First-principles data

Within r2SCAN, the RuSi₄P₄(101) surface in P1, no. 1 (remark: may be polar) is found to have a surface energy per unit area of 1.49 J m⁻².
Within r²SCAN+rVV10, Zn₂InPN₄ in Pmn2₁, no. 31 is found to have a shear modulus of elasticity of 88 GPa and an elastic modulus of 228 GPa.
Within r2SCAN, the TeSeO₄(010) surface in Ima2, no. 46 is found to have a surface energy per unit area of 0.42 J m⁻².
Within r²SCAN+rVV10, In₂VTe₄ in P3̄m1, no. 164 (remark: the magnetic order is undecided) is found to have a largest atom-resolved magnetic moment of 2.60 Bohr magnetons, a magnetization of 0.00 T and a lowest energy among non-FM spin configurations, referenced to FM of -1 meV per magnetic atom.
SrAlSi₅O₂N₇ in P1, no. 1 was studied in diffusion Monte Carlo on cohesion (with LDA's fixed nodes, against r²SCAN), where its DMC correction to the cohesive energy equals 0.04 eV per atom.
Within r2SCAN, Co₂AlGe in Fm3̄m, no. 225 is found to have a total magnetic moment per atom of 0.34 μ_B/atom.
As measured, Sr2VO4 (I4/mmm) has a Néel temperature of 8 K (K2NiF4 type, powder, muon spin rotation). Within HSE06 fit to orders, Monte Carlo, alpha-Sr₂VO₄ (transition: Néel) is found to have a T_N from exchange constants fitted to HSE06 energies of spin configurations of 73 K.
ordered Mg₀.₇₅Zn₀.₂₅S in Pmn2₁, no. 31 was studied in r2SCAN, where its bulk modulus equals 64 GPa.
Within r²SCAN+U, K2Cu9CdV6O26 in Pm (remark: not an altermagnet) is found to have a degree of spin polarisation of a current flowing in the best direction of 0.00 %, a largest altermagnetic band splitting of 0.00 eV and an average AM spin splitting of 0.000 eV.
ordered Cd₀.₅Zn₀.₅Te in I4̄2d, no. 122 was studied in r2SCAN, where its shear modulus of elasticity equals 19 GPa and its elastic modulus equals 50 GPa.
Within r2SCAN, SrRu₂B₂ in I4/mmm, no. 139 is found to have a D_calc of 6.17 g/cm^3, an energy above the lowest-energy combination of other phases of -25 meV/atom, an atomisation energy per atom of 5.75 eV per atom and a D(EF) of 0.42 per eV per atom.
Within r2SCAN, BaAg₂O₂ in P3̄m1, no. 164 is found to have a formation energy per atom of -1.10 eV per atom.
Mg₂Rh in I4/mmm, no. 139 was studied in optB86b-vdW, where its D_calc equals 4.95 g/cm^3, its energy above the lowest-energy combination of other phases equals -13 meV/atom and its D(EF) equals 0.32 per eV per atom.
Within r²SCAN+rVV10, KSrCl₃ in R3̄, no. 148 is found to have a formation energy per atom of -2.63 eV per atom.
PbLu₂S₄ in Pnma, no. 62 (element: Pb) was studied in r²SCAN, harmonic, where its 1D u_rms(Pb) at 298 K (r2SCAN) equals 0.159 Å.
ordered GaSe₀.₅S₀.₅ in P3̄m1, no. 164 was studied in r²SCAN+rVV10, where its shear modulus of elasticity equals 21 GPa and its elastic modulus equals 53 GPa.
Measurements on CaCuO2 (P4/mmm) find a band gap of 1.5 eV. infinite-layer CaCuO₂ (u: 14.0, double counting: following, bands: pbesol, kelvin: 600) was studied in PBEsol+DMFT at 600 K with U = 14 eV, paramagnetic, where its theoretical paramagnetic-phase band gap from dynamical mean-field theory equals 1.7 eV, its largest long-time local moment (z component, paramagnetic DMFT) equals 0.86 Bohr magnetons and its largest DMFT instantaneous on-site magnetic moment (z component) equals 0.953 Bohr magnetons.
Mn₃Sb₅O₉I₃ in P1̄, no. 2 was studied in r²SCAN+U+rVV10, where its total magnetic moment per atom equals 0.00 μ_B/atom.
Within r2SCAN, the Mn₂Fe(103) surface in I4/mmm, no. 139 is found to have a work function Φ of 4.31 eV.
LiAsTeO₆ in P312, no. 149 was studied in r2SCAN, where its bulk modulus equals 82 GPa.
BaMgO₂ in P3₁21, no. 152 was studied in HSE06, where its theoretical lowest direct bandgap equals 4.82 eV.
In the lab, Ag3P11 (Cm) shows a volume of 20.31 Å³/atom (diffraction). Ag₃P₁₁ in Cm, no. 8 was studied in the RPA on the volume (on r²SCAN's orbitals), where its RPA equilibrium volume equals 20.35 Å^3/atom.
Within r2SCAN, Fe₂NiB in I4̄, no. 82 is found to have a largest atom-resolved magnetic moment of 2.68 Bohr magnetons, a magnetization of 1.67 T, a magnitude of the spin polarization at the Fermi level of 52 % and a lowest energy among non-FM spin configurations, referenced to FM of 78 meV per magnetic atom.
Within r²SCAN+rVV10, In₂Zr₃Te₆ in C2/m, no. 12 is found to have a D_calc of 6.23 g/cm^3, an energy above the lowest-energy combination of other phases of 54 meV/atom, an atomisation energy per atom of 4.29 eV per atom and a D(EF) of 0.45 per eV per atom.